Ba4BiSb (I4mm), -2.4% biaxial strain in the (001) plane
functional: DFT (PBE)
length of lattice vector a: 5.203 angstrom
lattice parameter c: 19.39 angstrom
mass per unit volume: 5.567 g/cm3
average nearest-neighbor distance ⟨dNN⟩: 3.619 angstrom
shortest Sb–neighbor distance in the first coordination shell: 3.595 angstrom
maximum distance from Sb to its first-shell neighbors: 3.785 angstrom

2H-GaAs
functional: PET-MAD-S 1.6 (machine-learned potential)
remark: without LO-TO splitting
highest-frequency Γ mode without LO–TO splitting: 260 cm-1
lab value: GaAs (P63mc): highest zone-centre phonon = 267 cm⁻¹ (nanostructure, Raman scattering at room temperature)